First-principles data

We ran hybrid DFT (HSE06) on LuInPbCl6 (space group P312) and found that its crystal density is 3.818 g/cm^3, its average nearest-neighbor distance ⟨dNN⟩ is 2.714 Å, its lattice parameter a is 7.255 Å, its unit-cell parameter c is 6.771 Å and its ⟨d⟩ from the Lu site to its 6 NNs is 2.609 Å.
We ran DFT (PBEsol) on Ta3V3N10 (space group Amm2) ((001) biaxial strain, ε = +1%) and found that its directional harmonic mean hole mass ⟨1/mh*⟩⁻¹ is 0.424 mₑ, its strain energy per atom is 2.299 meV atom⁻¹ and its ⟨σ∥⟩ (tension positive) is 3.325 GPa.
When AgCo2SbTe4 (space group I-42m) is calculated with DFT (PBEsol), the bulk modulus B is 62 GPa.
When Sr3WSe6 (space group C2/m) is calculated with WC (remark: doubtful: it includes the strain energy of another functional's geometry), the enthalpy of formation is -1.11 eV atom⁻¹.
When InPF6 (space group R-3) is calculated with HSE06+BSE, the Eb^exc of the direct-exciton ground state is 1.209 eV, the lowest bright exciton energy is 4.829 eV and the refractive index at λ = 589 nm from the Bethe–Salpeter equation is 1.713.
When Fe6CoNi3 (space group P4mm) is calculated with SevenNet-l3i5 (machine-learned potential) (remark: without LO-TO splitting), the highest-frequency Γ mode without LO–TO splitting is 296 cm-1.
When CoCu3Ni3 (space group Imm2) is calculated with DFT (r2SCAN) (remark: doubtful: it includes the strain energy of another functional's geometry), the enthalpy of formation is 0.07 eV atom⁻¹.
When La2PdCuSi4 (space group Amm2) is calculated with DFT (r2SCAN), the average DOS within approximately ±0.2 eV of the Fermi level is 0.269 states/eV per atom.
We ran DFT (PBEsol) on Co2AuCu2In (space group P3m1) (pressure: 16 GPa) and found that its average DOS within approximately ±0.2 eV of the Fermi level is 0.983 states/eV per atom, its spin polarization near EF is -53.50 % and its largest atomic spin magnetic moment is 0.928 Bohr magnetons.
When SrMoO3 (strontium molybdate(IV)) (space group Imma) ((001) biaxial strain, ε = -0.8%) is calculated with EV93, the average DOS within approximately ±0.4 eV of the Fermi level is 0.392 states/eV per atom.
We ran DFT (r2SCAN) on Cd5Be3S7Te (space group Cm) and found that its atomic volume is 21.7 A^3/atom.
We ran PET-OMAD-S (machine-learned potential) on Hf6WSi (space group Pm-3) and found that its atomic volume is 19.4 A^3/atom.
When full-Heusler MnFe2Si ((001) biaxial strain, ε = +3%) is calculated with MS-B86bl, the net magnetic moment μ is 0.75 μB per atom. In experiments on unstrained MnFe2Si (L2_1, Fm-3m), the saturation moment per atom is 0.44 μB.
We ran WC on ScPdSn (space group P-62m) and found that its average DOS within approximately ±0.2 eV of the Fermi level is 0.349 states/eV per atom.
We ran rVV10 on C28H14Cl2N4 (space group P-1) ((001) biaxial strain, ε = +1.5%) (remark: doubtful: the gap is so narrow that the bands may be crossed or inverted) and found that its theoretical direct gap Eg,dir is 0.084 eV.
We ran PET-OMat-S (machine-learned potential) on Ru4Ni (space group Immm) and found that its enthalpy of formation is 0.12 eV atom⁻¹.
We ran r2SCAN+D3(BJ) on C7F5N (space group Pc) and found that its atomic volume is 12.6 A^3/atom. Experiment gives C7F5N (Cmce) a volume of 12.83 Å³/atom (diffraction).
When Lu2NBi (space group P4/nmm) (pressure: 4 GPa) is calculated with PET-OMat-S (machine-learned potential), the atomic volume is 21.1 A^3/atom.
We ran DFT (r2SCAN) on Rb2CuNiCl6 (space group P-3m1) (+2% biaxial strain in the (0001) plane, other dimensions held) (remark: doubtful) and found that its net magnetic moment μ is 0.30 μB per atom.
We ran DFT (PBEsol) on Pb4Hg4S7Se (space group P3m1) and found that its atomic volume is 30.0 A^3/atom.
We ran DFT (r2SCAN) on TaRu (space group P4/mmm) (pressure: 8 GPa) and found that its average DOS within approximately ±0.2 eV of the Fermi level is 0.905 states/eV per atom and its average vF is 5.252 10⁵ m/s.
When MoRu2Ni (space group P4/mmm) is calculated with MACE-MPA-0 (machine-learned potential), the atomic volume is 13.5 A^3/atom.
We ran GW (G0W0@r2SCAN) on Hf2RuPdBi2 (space group I-42d) and found that its theoretical direct gap Eg,dir is 0.469 eV.
When SnO (tin monoxide) (space group Cmce) is calculated with rev-vdW-DF2, the directional harmonic mean hole mass ⟨1/mh*⟩⁻¹ is 0.883 mₑ.